| crystal | space group | system | observed | theory | remark | result |
|---|---|---|---|---|---|---|
| PuPd2 | Fd-3m | - | - | DFT (PBEsol) | - | volume per atom 18.1 Å³/atom |
| monoclinic CsI4In2K | P2/m | neutral K_{In} (site 2 of 2), 32-atom supercell | - | HSE06 hybrid DFT | - | theoretical largest eigenvalue gap in the neighborhood of the Fermi level 3.080 eV; theoretical HOMO-LUMO energy gap ΔE_HL 3.080 eV |
| tetragonal Au5CaMg | I-4m2 | - | - | rVV10 | - | DOS near E_F (about ±0.4 eV) 0.350 states/eV per atom |
| orthorhombic Cd7S3Se2Te2 | Imm2 | - | - | HSE03 | - | theoretical largest eigenvalue gap in the neighborhood of the Fermi level 1.080 eV; theoretical HOMO-LUMO energy gap ΔE_HL 1.080 eV |
| orthorhombic Mo6Nb5Ti | Immm | neutral Ti_{Mo} (next to 7 Nb and 1 Ti), 24-atom supercell | - | DFT (PBEsol) | - | DOS near E_F (about ±0.4 eV) 0.913 states/eV per atom |
| tetragonal HoNi2B2C (holmium nickel borocarbide) | I4/mmm | - | - | r2SCAN meta-GGA | - | formation enthalpy -0.52 eV atom⁻¹ |
| trigonal BiPdSe | P3m1 | neutral Vac_{Se}, 27-atom supercell | - | r2SCAN+SOC | - | DOS near E_F (about ±0.4 eV) 0.432 states/eV per atom |
| monoclinic As4Ca5P4 | C2/m | neutral Li_{i}, 26 atoms per supercell, pure elements as reference | - | DFT-LDA | doubtful: it includes the strain energy of another functional's geometry | energy of formation -0.05 eV |
| SrTl2P2 | C2/m | - | - | r2SCAN meta-GGA | - | DOS near E_F (about ±0.4 eV) 0.056 states/eV per atom |
| monoclinic Hf2Mo3Si4 (010) | P2_1/c | 13.4 Å slab | - | HSE06 hybrid DFT | - | theoretical band gap 0.00 eV |
| NaZr2AsTe2 | R-3m | (11-20) surface, 4.0 Å film | - | HISS+SOC | - | theoretical minimum direct band gap 0.346 eV |
| orthorhombic Ag3PS4 (silver orthothiophosphate) | Pmn2_1 | Bi_{S} (site 2 of 3), site fraction 1/16 | - | DFT-LDA | - | theoretical HOMO-LUMO energy gap ΔE_HL 0.000 eV |
| rhombohedral Cl6Cu2InTl | R-3 | Cd_{In}, site fraction 1/4 | - | HSE06 hybrid DFT | - | M_tot per cell 1 μB |
| hexagonal AsHf2NiP (10-10) | P6_3/mmc | 13.0 Å slab | - | HISS | doubtful: it includes the strain energy of another functional's geometry | E_surf 2.10 J/m2 |
| orthorhombic Ag4Cd3Sc8Zn | Fmm2 | - | - | r2SCAN meta-GGA | - | density 6.038 g cm⁻³; mean nearest-neighbour distance 2.952 angstrom; unit-cell parameter a 6.907 angstrom; unit-cell edge length b 9.769 angstrom; lattice parameter c 19.46 angstrom; mean Zn–neighbor distance (14 nearest neighbors) 3.185 angstrom |
| hexagonal In2IrMg4Pd | P-6m2 | neutral Vac_{Mg} (next to 3 In, 1 Ir, 4 Mg and 3 Pd), 32-atom supercell | - | HSE06 hybrid DFT | - | DOS near E_F (about ±0.4 eV) 0.374 states/eV per atom |
| tetragonal Ag2Fe2O5S2Sr3 | I4/mmm | neutral Vac_{Fe}, 28-atom supercell | - | r2SCAN meta-GGA | not the ground state | average outward displacement of the defect's nearest neighbors 0.178 angstrom; greatest distance moved by any host atom 0.230 angstrom |
| hexagonal CrRu2 (10-10) | P6_3/mmc | 7.1 Å slab | - | DFT (PBEsol) | - | DOS near E_F (about ±0.2 eV) 1.180 states/eV per atom; spin polarisation near the Fermi level 23.78 %; largest on-site spin moment 1.915 μB |
| monoclinic CNb6P2 (110) | C2/m | 6.3 Å slab | - | HSEsol | - | theoretical band gap 0.00 eV |
| CsCl-type ruthenium monoaluminide | - | Be_{Al}, 12.5% Be doping | - | r2SCAN meta-GGA | - | unit-cell parameter a 2.961 angstrom; avg. dopant–NN distance (8 neighbors) 2.527 angstrom; volume change per atom -2.104 % |
| double perovskite La2LiO6Ru | - | - | a = 5.556, b = 5.598 Å (powder, 300 K, neutron diffraction, on the paper's own axes) | r2SCAN meta-GGA | not the ground state | unit-cell parameter a 5.542 angstrom; unit-cell edge length b 5.669 angstrom; lattice parameter c 9.587 angstrom |
| monoclinic Br6Cd2Sn | C2/m | neutral Sn_{Cd}, 36-atom supercell | - | r2SCAN+D3(BJ) | - | average outward displacement of the defect's nearest neighbors 0.177 angstrom; greatest distance moved by any host atom 0.487 angstrom |
| monoclinic GaO3Y | C2/c | S_{O} (site 1 of 3), site fraction 1/24 | - | DSH | - | theoretical largest eigenvalue gap in the neighborhood of the Fermi level 5.789 eV; theoretical HOMO-LUMO energy gap ΔE_HL 5.789 eV |
| monoclinic AsP2Y4 | P2_1/m | Zr_{Y} (next to 4 P), site fraction 1/16 | - | DFT (PBEsol) | - | substitutional energy 0.84 eV |